DFT results

orthorhombic ordered Sn₀.₅Ge₀.₅S [Pmc2₁, No. 26] by DFT-LDA -> bulk modulus B 46 GPa
cubic perovskite CsHgF3 [Pm-3m] by GGA-PBEsol -> ΔHf -2.0 eV/atom
WMo3S3Se5 [P3m1], +1.5% shear strain between [0001] and [1-100] by PBE+D3(BJ) -> mean distance to the closest neighbouring atom 2.476 Å, shortest Mo–neighbor distance in the first coordination shell 2.408 Å, maximum first-shell Mo–neighbour separation r_max 2.525 Å
monoclinic InSc₂N₃ [C2/m, No. 12] by GGA-PBE -> unit-cell edge length a 16.78 Å, lattice parameter b 3.253 Å, cell parameter along the c axis 5.595 Å, theoretical density 5.672 g/cm^3, mean distance to the closest neighbouring atom 2.257 Å, interaxial angle β in the conventional cell 108.9 degrees
Ge2MoCrTe6, sheet, -2% biaxial strain in its plane by GGA-PBE -> E_vac − EF 4.8 eV
TlAlPAs [Pmm2] by DFT-LDA -> ΔHf -0.2 eV/atom
monoclinic WSnO₅ [Pm, No. 6], at 8 gigapascals by MACE-MPA-0 (machine-learned potential) -> V/N 13 Å3/atom
rhombohedral LuGaO₃ [R3̄, No. 148] by GGA-PBEsol -> bulk modulus B 184 GPa
tetragonal ordered GeS₀.₅Se₀.₂₅Te₀.₂₅ [I4̄m2, No. 119], at 2 gigapascals by GGA-PBE -> V/N 22 Å3/atom
orthorhombic ordered Hf₀.₅Zr₀.₅O₂ [Cmmm, No. 65], at 12 gigapascals by GGA-PBEsol -> unit-cell edge length a 6.694 Å, lattice parameter b 6.704 Å, cell parameter along the c axis 3.189 Å, theoretical density 7.744 g/cm^3, mean distance to the closest neighbouring atom 2.043 Å, shortest O–neighbor distance in the first coordination shell 2.032 Å
tetragonal SnF₂ (tin difluoride) [P4₁2₁2, No. 92], under biaxial strain of +1% in the (110) plane by GGA-PBE -> E_strained − E_unstrained 0.273 meV/atom, average in-plane stress (σxx + σyy)/2 (tensile > 0) 0.211 GPa
rhombohedral ordered K₀.₅Li₀.₅NbO₃ [R3m, No. 160], ordering with R3m symmetry, 70% of pairs unlike by r²SCAN -> electron effective mass m* 2.98 m0
Na2ClI [R-3m] by MACE-MPA-0 (machine-learned potential) -> lowest optical phonon frequency at Γ (imaginary shown as negative) 64.46 cm⁻¹
AuCu3-type ScIn3 [Pm-3m] by SevenNet-0 (machine-learned potential) -> ΔHf -0.3 eV/atom
tetragonal ordered SrZr₀.₅Hf₀.₅O₃ [P4/mbm, No. 127] by HSE06@PBE -> theoretical band gap 5.8 eV
hexagonal SnRu₃YSi [P6̄m2, No. 187], under biaxial strain of +3.6% in the (0001) plane by RPBE -> theoretical band gap 0.0 eV
AlN (aluminium nitride) by GGA-PBEsol -> theoretical smallest valence-to-conduction band gap at the same k-point 4.112 eV [lab value: band gap 6.2 eV (2H, 300 K)]
PtSSe, freestanding sheet, both in-plane lattice constants changed by +0.8% by MS2 -> theoretical smallest valence-to-conduction band gap at the same k-point 1.875 eV
tetragonal BiSn [I4̄m2, No. 119], under biaxial strain of +1.2% in the (100) plane by PET-OMat-S (machine-learned potential) (remark: without LO-TO splitting) -> ω_max(Γ) 76 cm⁻¹
Hf2Zr3O10 [R-3m], -1.5% biaxial strain in the (11-20) plane by GGA-PBE -> directional harmonic mean hole mass ⟨1/mh*⟩⁻¹ 0.710 m0, E_strained − E_unstrained 6.661 meV/atom, average in-plane stress (σxx + σyy)/2 (tensile > 0) -6.267 GPa
trigonal Sn₄Cu₂AuCo [P3m1, No. 156], -1% [112̄0] uniaxial strain by GGA-PBEsol -> electronic DOS in a window of about ±0.2 eV centered on the Fermi energy 0.406 states/eV per atom, E_strained − E_unstrained 0.420 meV/atom, σ_uniaxial (tensile > 0) -0.867 GPa
monoclinic Sn₂WFe [P2₁, No. 4] by PET-OMat-S (machine-learned potential) -> lowest optical phonon frequency at Γ (imaginary shown as negative) 21.15 cm⁻¹
rhombohedral ordered Na₀.₅Li₀.₅TaO₃ [R3, No. 146], +1.5% [11̄00] uniaxial strain by GGA-PBEsol -> cell parameter along the c axis 13.68 Å, theoretical density 7.084 g/cm^3, mean distance to the closest neighbouring atom 1.994 Å, shortest O–neighbor distance in the first coordination shell 1.926 Å, maximum first-shell O–neighbour separation r_max 2.312 Å, mean lateral strain ε_lat -0.286 %
rhombohedral NaNbO₃ (sodium metaniobate) [R3m, No. 160], under biaxial strain of -1.5% in the (0001) plane by PBE+D3(BJ)-ATM+SOC -> V/N 12 Å3/atom [lab value: unstrained NaNbO3 (Pbcm): volume 11.88 Å³/atom (diffraction)]
orthorhombic SiO₂ (silicon(IV) oxide) [Fddd, No. 70], -0.5% [100] uniaxial strain by non-SCC DFTB (tight binding) -> V/N 13 Å3/atom [lab value: unstrained SiO2 (P3221): volume 12.56 Å³/atom (298 K, diffraction)]
tetragonal ordered Sc₀.₅Al₀.₅N [I4₁/amd, No. 141] by GGA-PBE -> theoretical smallest valence-to-conduction band gap at the same k-point 1.088 eV
tetragonal zinc(II) fluoride, +3% [001] uniaxial strain by DFT-LDA -> theoretical band gap 3.3 eV [lab value: unstrained ZnF2 (P42/mnm): band gap 7.0 eV]
ZrBeSi [P63/mmc], -1.5% biaxial strain in the (10-10) plane by WC -> V/N 14 Å3/atom
β-gallium monoselenide [P6₃/mmc, No. 194], at 0.5 gigapascals by DFT-LDA -> V/N 23 Å3/atom [lab value: GaSe (P63/mmc) at ambient pressure: volume 24.24 Å³/atom (diffraction)]
MgZn2O3 [C2] by WC (remark: doubtful: it includes the strain energy of another functional's geometry) -> ΔHf -1.9 eV/atom
orthorhombic Sn₃CdO₄ [Pmm2, No. 25], at 1.5 gigapascals by r2SCAN+D3(BJ) -> maximum first-shell Cd–neighbour separation r_max 2.334 Å, volumetric change -3.276 %
trigonal WNbSSe₃ [P3m1, No. 156], under biaxial strain of +1% in the (0001) plane by PBE+D3(BJ) -> V/N 20 Å3/atom